Within PBE, hexagonal cesium silver sulfide (Cs3AgS) in No. 194 (remark: doubtful: it includes the strain energy of another functional's geometry) is found to have a formation energy of -0.51 eV/atom.

Within LDA, tetragonal SbBP2 in No. 115 is found to have a calculated band gap of 0.00 eV.

Within r²SCAN, Al8P2N3Sb3 in P3m1 is found to have a density of states within about 0.4 eV of the Fermi level of 0.235 states/eV per atom.

Within PET-MAD-S 1.6 (machine-learned potential), monoclinic CuSbS2O8 in No. 6 (-2.4% biaxial strain in the (001) plane) is found to have a volume of 12.5 Å³/atom.

Within PBE, cubic cesium platinum chloride (Cs2PtCl6) in No. 225 (-0.75% uniaxial strain along [001]) is found to have a lowest optical phonon at the zone centre (negative if imaginary) of 42.14 cm⁻¹, a mean electronic relative permittivity of 2.928, a long-wavelength refractive index (mean over directions) of 1.711 and a birefringence (extraordinary less ordinary index) of 0.000. Experimentally, unstrained Cs2PtCl6 (cubic I1_1, Fm-3m) has a refractive index of 1.757 (at 589 nm).

Within PBE+U, Gd12Mn6Sn in Im-3 is found to have a net magnetic moment of 4.05 μB/atom.

Within PET-OMat-S (machine-learned potential), hexagonal Ir-Rh-Cu compound IrRhCu6 in No. 187 is found to have an elastic constant C44 of 43.58 GPa.

Within r²SCAN, CoAl in R-3m (spins ferromagnetic) (remark: doubtful) is found to have a formation energy of -0.18 eV/atom. Measurements on CoAl (Pm-3m) find a formation enthalpy of -26.4 kcal/mol, or -0.572 eV/atom (298 K).

orthorhombic MoTeO6 in No. 31 was studied in rev-vdW-DF2, where its volume equals 12.2 Å³/atom.

Within r2SCAN+D3(BJ)-ATM, tetragonal strontium calcium titanium oxide (SrCaTi2O6) in No. 121 (-3.6% biaxial strain in the (001) plane) is found to have a volume of 11.0 Å³/atom.

trigonal yttrium aluminum nitride (YAlN2) in No. 156 was studied in SCAN, where its hole mass (harmonic mean over directions) equals 1.969 m_e.

O1-NiO2 (-0.5% biaxial strain in the (0001) plane) was studied in LDA, where its energy relative to the unstrained cell equals 0.666 meV/atom and its mean in-plane stress, positive in tension equals -2.446 GPa.

Within PW91, trigonal AlBN2 in No. 156 (-3.6% biaxial strain in the (0001) plane, other dimensions held) (remark: doubtful: it includes the strain energy of another functional's geometry) is found to have an energy relative to the unstrained cell of 41.66 meV/atom.

tetragonal potassium titanium fluoride (K3TiF7) in No. 127 was studied in PET-MAD-S 1.6 (machine-learned potential), where its elastic constant C44 equals 25.42 GPa and its Poisson's ratio (Hill average) equals 0.324.

orthorhombic tin zirconium titanium oxide (Sn2ZrTiO6) in No. 25 (+3% uniaxial strain along [010]) was studied in rev-vdW-DF2 (remark: doubtful), where its mean electron effective mass equals 0.53 m_e.

Within PBEsol, monoclinic ordered Ge0.625Si0.375 in No. 8 (+1.5% uniaxial strain along [100]) (remark: doubtful: the gap is so narrow that the bands may be inverted) is found to have a mean electron effective mass of 0.14 m_e.

orthorhombic InGaAsSb in No. 25 was studied in PBE+D3(BJ), where its calculated band gap equals 0.00 eV.

monoclinic sodium calcium tin oxide (Na2CaSnO4) in No. 12 (+1.6% biaxial strain in the (010) plane, other dimensions held) was studied in PBEsol, where its mean distance to the nearest neighbour equals 2.207 Å, its shortest distance from O to its first shell of neighbours equals 2.077 Å and its longest distance from O to its first shell of neighbours equals 2.724 Å.

Within PBE, PdNiSi in F-43m (remark: without LO-TO splitting) is found to have a highest zone-center phonon frequency of 280 cm-1.

Within PET-OMat-S (machine-learned potential), orthorhombic tantalum oxide (Ta2O5) in No. 25 is found to have a volume of 12.8 Å³/atom. Experiment gives Ta2O5 (Pmmm) a volume of 12.73 Å³/atom (diffraction).

Fe2AuGa in P4/mmm (on the lattice of Re2AuGa) was studied in vdW-DF-cx, where its net magnetic moment equals 1.24 μB/atom.

Ta3Te4 in C2/m was studied in PET-OMat-S (machine-learned potential), where its shear modulus (Hill average) equals 44.53 GPa and its Young's modulus (Hill average) equals 111.4 GPa.

Within RPBE, hexagonal yttrium bismuth phosphide (Y2BiP3) in No. 187 (on the lattice of Y2TlP3) (remark: doubtful) is found to have a density of states within about 0.2 eV of the Fermi level of 0.092 states/eV per atom.

Within HSE06@PBE, monoclinic AlPO4 in No. 4 (+3% biaxial strain in the (010) plane) is found to have a calculated band gap of 7.15 eV. When unstrained AlPO4 (phase not stated) is measured, the optical gap is 8.1 eV.